First-principles data

Ni2FeF7 (P21/c) by r2SCAN+U -> net magnetization 0.00 μB per atom
ScOs2BC2 (P63/mmc), (20-23) surface by r2SCAN -> surface formation energy 2.18 J m⁻²
Ni2NbSn (Fm-3m), (110) surface, no spin by r2SCAN -> vacuum work function 4.62 eV
Y2Ti2Si3 (No. 62) by r2SCAN -> V/N 19.2 Å3/atom
Ba2MoTcO6 (No. 123) by r2SCAN -> net magnetization 0.10 μB per atom
TiRe (No. 221) by r2SCAN -> G 79 GPa, Young's modulus 214 GPa
NaIn3 (No. 12), (110) surface plane by r2SCAN -> surface formation energy 0.49 J m⁻²
Bi2CoAlO6 (No. 146) by r2SCAN+rVV10 -> V/N 10.9 Å3/atom
MgTaO (No. 8) by r2SCAN -> E_f -1.94 eV/atom
alpha-B2O3 (No. 152) by r2SCANh -> E_f -2.57 eV/atom [measured: formation enthalpy -2.6383 eV/atom (hexagonal, 298 K)]
Mn3Ni2Si (No. 227) by r2SCAN -> V/N 12.7 Å3/atom
Li5Cd4Al2VS12 (No. 5) by HSE06 -> calculated E_g^dir 1.97 eV
chalcopyrite CuAlS2 (No. 122) by r2SCAN -> net magnetization 0.00 μB per atom
TiMn3RuP4 (No. 11) by r2SCAN+rVV10 -> largest local moment 3.25 μB, spontaneous magnetization 0.00 T, absolute value of the spin polarization at E_F 0.00 %, energy gain of the FM state over the most stable alternative spin configuration -82 meV per magnetic atom
Mg6MnV2O9 (No. 12) by r2SCAN+U -> V/N 9.7 Å3/atom
ScNi2Ge2 (No. 139) by r2SCAN -> E_f -0.60 eV/atom
Cs2HgSnTe4 (No. 121) by G0W0@r2SCAN (with r2SCAN's spin-orbit coupling added) -> calculated G0W0+SOC direct band gap 2.08 eV, calculated G₀W₀+SOC gap difference E_g(direct) − E_g(fundamental) 0.59 eV
Ag2AlF6 (No. 48) by r2SCAN -> V/N 13.6 Å3/atom
SrIn2WTe6 (No. 1) by r2SCAN -> V/N 35.1 Å3/atom
ordered CrBr1.5Cl1.5 (No. 155) by r2SCAN+U -> largest local moment 2.86 μB, spontaneous magnetization 0.37 T, energy gain of the FM state over the most stable alternative spin configuration 7 meV per magnetic atom
KFeO2 (Pna21) by HSE06 -> E_f -1.78 eV/atom [measured: KFeO2 (Pbca): formation enthalpy -691 kJ/mol (298 K, thermochemical tables)]
ScRu2Ge (No. 225) by r2SCAN -> net magnetization 0.00 μB per atom
PrH3 (No. 62) by r2SCAN -> V/N 10.5 Å3/atom
BiIn2Te4 (I4/m) by r2SCAN+rVV10 -> net magnetization 0.00 μB per atom